Simulation summary

* Sr2TiTaO6 (P4/mmm, #123), strained +2.25% in shear between [110] and [001]: PBE mean density of states in a window of roughly ±0.2 eV centred on E_F 0.221 states/eV per atom, strain energy 1.660 meV/atom, shearing stress 1.846 GPa
* VNbN2 (P321, #150), lattice parameters set to TaNbN2 values: PBE mean density of states in a window of roughly ±0.4 eV centred on E_F 0.303 states/eV per atom
* rhombohedral KNbO3 (R3m, #160), (0001) plane strained biaxially by +2%: PBE computed band gap 2.74 eV
* C54 TiSi2, 4 GPa: PBE mean density of states in a window of roughly ±0.2 eV centred on E_F 0.358 states/eV per atom
* AgLiO (P6_3/mmc, #194), lattice parameters set to NaLiO values: PBE (remark: doubtful) mean density of states in a window of roughly ±0.2 eV centred on E_F 0.125 states/eV per atom
* HfSnO4 (Pmma, #51), (100) plane strained biaxially by -3%: PBEsol0 computed band gap 5.62 eV
* Ag2HCl (R-3m): PBEsol density 7.191 g/cm³, average nearest-neighbor distance ⟨d_NN⟩ 2.330 Å, cell length a 3.360 Å, cell length c 17.87 Å, ⟨d_NN⟩ (Ag site, 6-fold coordination) 2.476 Å
* Ge2Sb2Te5 (Cm, #8), (001) plane strained biaxially by -2%: PBE cell length a 13.40 Å, unit cell dimension b 5.995 Å, cell length c 9.550 Å, density 6.077 g/cm³, average nearest-neighbor distance ⟨d_NN⟩ 2.853 Å, shortest bond length from Sb to its first coordination sphere 2.881 Å; vs experiment: unstrained Ge2Sb2Te5 (trigonal, P-3m1): density 6.441 g/cm³ (X-ray density)
* Mg2ZnCdO4 (P-4m2, #115), ε_[110] = +2%, uniaxial: RPBE (remark: doubtful) harmonic average of the effective mass of holes over crystal directions 0.718 m_e
* Rb4HCl3 (P4/mmm): r2SCAN computed band gap 3.77 eV
* Cd3ZnS2Se2 (Cmm2, #35): r2SCAN frequency of the lowest Γ-point optical mode (negative values denote imaginary frequencies) 47.25 cm⁻¹, mean clamped-ion dielectric constant 6.030, zero-frequency electronic refractive index (directional average) 2.456
* Ruddlesden-Popper Sr2MoO4, 6 GPa: LDA mean density of states in a window of roughly ±0.2 eV centred on E_F 0.332 states/eV per atom
* SnSi3CGe3 (Pm, #6), (001) plane strained biaxially by +2%: PBEsol atomic volume 20.3 A^3/atom
* ZrGeSi4N8 (Pm, #6), ε_[001] = +3%, uniaxial: LDA computed smallest valence-to-conduction band gap at the same k-point 2.304 eV
* Cd8S5Se3 (P3m1): PBEsol density 5.207 g/cm³, average nearest-neighbor distance ⟨d_NN⟩ 2.543 Å, cell length a 4.179 Å, cell length c 27.33 Å, ⟨d_NN⟩ (Cd site, 4-fold coordination) 2.561 Å
* InAlN2 (P-4m2): PBEsol atomic volume 12.8 A^3/atom
* SrLaCuO4 (Fmm2, #42): r2SCAN atomic volume 13.1 A^3/atom
* SrPbP (P-6m2): r2SCAN mean density of states in a window of roughly ±0.2 eV centred on E_F 0.270 states/eV per atom, average electron speed at the Fermi level 7.415 10⁵ m/s
* MgZnO2 (R3m, #160), (0001) plane strained biaxially by -1.6%: LDA computed smallest valence-to-conduction band gap at the same k-point 1.670 eV; vs experiment: MgZnO2 (alloy, P63mc): band gap 4.5 eV (film)
* Ge2HfSnO6 (I4/m): HSE06@PBE computed band gap 2.59 eV
* CoZnTe2 (P-4m2, #115): PBEsol (remark: doubtful: the gap is so narrow that the bands may be crossed or inverted) computed band gap 0.04 eV
* MgZn5Te6 (Cm, #8): PBE harmonic average of the effective mass of holes over crystal directions 0.245 m_e
* YScO3 (Pm-3m, #221): r2SCAN atomic volume 12.7 A^3/atom
* VFe3N (P4/mmm, #123), (110) plane strained biaxially by -1%: PBEsol (remark: doubtful) atomic volume 10.1 A^3/atom